{"formula": "Bi2GeSe4", "sg": "R-3m", "xc": "r2SCAN+rVV10", "calculated bandgap energy [eV]": 0.66}
{"formula": "Rh24Co23MoAs24", "sg": "Pm", "xc": "r²SCAN", "ΔH_f [eV atom⁻¹]": -0.24}
{"formula": "Bi8Al15RuAs8", "sg": "C2", "xc": "r2SCAN+rVV10", "bulk elastic modulus [GPa]": 61}
{"formula": "Bi2Se", "sg": "P-3m1", "xc": "r2SCAN+rVV10", "ΔH_f [eV atom⁻¹]": -0.19}
{"formula": "Mo5Nb5Si6", "sg": "Cm", "xc": "r²SCAN", "energy cost of the most favourable interchange of two atoms of different species [eV]": -0.46}
{"formula": "Zr4SiAs", "sg": "Pmc21", "case": "(010) surface plane", "xc": "r²SCAN", "work function Φ [eV]": 3.82}
{"formula": "BiFe7(PO4)8", "sg": "P1", "xc": "r2SCAN+U", "remark": "the magnetic order is undecided", "magnetic moment per atom [μB/atom]": 0.10}
{"formula": "Fe2Co3", "sg": "I4/mmm", "case": "(110) surface", "xc": "r²SCAN", "r²SCAN adsorption energy of H2O [eV]": -0.55, "r²SCAN adsorption energy of NH3 [eV]": -0.89, "E_ads(H2O) − E_ads(NH3) (r2SCAN) [eV]": 0.342}
{"formula": "MnMg3Te4", "sg": "I-42m", "xc": "r2SCAN+rVV10", "largest atomic magnetic moment [μ_B]": 4.41, "spontaneous magnetization [T]": 0.00, "E(lowest non-FM order) − E(FM) [meV per magnetic atom]": -3}
{"formula": "niobium monoselenide (NbSe)", "sg": "P-6m2", "xc": "r2SCAN+rVV10", "ΔH_f [eV atom⁻¹]": -0.71}
{"formula": "rhombohedral bismuth ferrite", "sg": "R3c", "case": "(11-20) surface plane", "xc": "r2SCAN+U", "γ_surf [J/m²]": 1.14}
{"formula": "Pd4Si", "sg": "Cmmm", "case": "(131) surface plane", "xc": "r²SCAN", "γ_surf [J/m²]": 1.51}
{"formula": "Ga29Mn6", "sg": "P-1", "case": "(001) surface plane", "xc": "r²SCAN", "γ_surf [J/m²]": 1.02}
{"formula": "Pd2K2Ge", "sg": "R-3m", "xc": "r2SCAN+rVV10", "ΔH_f [eV atom⁻¹]": -0.27}
{"formula": "W17Zn18CuN36", "sg": "P3m1", "xc": "r²SCAN", "remark": "the magnetic order is undecided", "magnetic moment per atom [μB/atom]": 0.01}
{"formula": "Al2Ta3N", "sg": "P4132", "case": "phosphorus interstitial defect", "xc": "r²SCAN", "change in total magnetic moment of the cell on adding one P atom [μ_B]": 0.00}
{"formula": "β-gadolinium molybdate", "sg": "P-421m", "xc": "r²SCAN", "remark": "the magnetic order is undecided", "magnetic moment per atom [μB/atom]": 0.00}
{"formula": "Bi3Ca7O2", "sg": "Cmmm", "xc": "r2SCAN+rVV10", "energy barrier for interlayer sliding [meV/Å^2]": 29.73, "sliding barrier ΔE_slide (larger value if there are two inequivalent gaps) [meV/Å^2]": 29.73}
{"formula": "Bi3Ag", "sg": "Imm2", "case": "(121) surface plane", "xc": "r2SCAN+D4", "γ_surf [J/m²]": 0.40}
{"formula": "Hf5O2", "sg": "C2/c", "xc": "r2SCAN+rVV10", "V/N [Å³/atom]": 16.2}
{"formula": "TaZr2C3", "sg": "I4/mmm", "xc": "r²SCAN", "calculated bandgap energy [eV]": 0.00}
{"formula": "GaScO3", "sg": "P63cm", "xc": "a search for surface states (r2SCAN)", "calculated extent of unoccupied surface states into the band gap [eV]": 0.10, "calculated extent of occupied surface states into the band gap [eV]": 0.17, "calculated portion of the bandgap spanned by surface states [eV]": 0.27}
{"formula": "CdZn3S4", "sg": "I-42m", "xc": "HSE06", "calculated bandgap energy [eV]": 2.94, "measured": "Cd0.25Zn0.75S (alloy, P63mc): band gap 3.2 eV (film, optical absorption)"}
{"formula": "AlLaSr", "sg": "P63/mmc", "case": "(11-23) surface plane", "xc": "r²SCAN", "work function Φ [eV]": 2.70}
{"formula": "Sc2Ba2O5", "sg": "Pbam", "xc": "HSE06", "HSE06 conduction-band complexity factor": 1, "m_e* (HSE06, lightest direction) [m₀]": 0.71, "maximum eigenvalue of the electron effective mass tensor at the HSE06 level [m₀]": 1.98, "HSE06 minimum direct CB1–CB2 splitting near the CBM [eV]": 0.06, "assured electron Fermi-surface complexity factor N_v*K* at the HSE06 level": 1, "assured m*_DOS,e (HSE06) [m₀]": 1.11}
{"formula": "Al4CON2", "sg": "I-42m", "xc": "GW (G₀W₀@r2SCAN)", "calculated bandgap energy [eV]": 3.70}
{"formula": "In2TeS4", "sg": "Pnna", "xc": "r2SCAN+rVV10", "V/N [Å³/atom]": 31.2}
{"formula": "Fe14MnSi", "sg": "Cmmm", "case": "fluorine interstitial defect", "xc": "r²SCAN", "single-atom fluorine binding energy in the host [eV]": 0.00, "lattice volume expansion due to a single fluorine interstitial [Å³]": 16.4, "change in total magnetic moment of the cell on adding one F atom [μ_B]": 2.93}
{"formula": "Pd3BaSi", "sg": "Imma", "case": "(110) surface plane", "xc": "r2SCAN+rVV10", "γ_surf [J/m²]": 1.26}
{"formula": "V16FeSi7O56", "sg": "P-1", "xc": "r²SCAN", "density [g/cm^3]": 3.04, "signed distance to the hull of all other phases (positive above) [meV per atom]": 61, "E_coh [eV atom⁻¹]": 5.91}
{"formula": "VNb3Se6", "sg": "P6322", "xc": "r²SCAN", "remark": "the magnetic order is undecided", "magnetic moment per atom [μB/atom]": 0.20}
{"formula": "Ni5ZrO10B2", "sg": "Pmc21", "xc": "r2SCAN+U", "V/N [Å³/atom]": 9.9}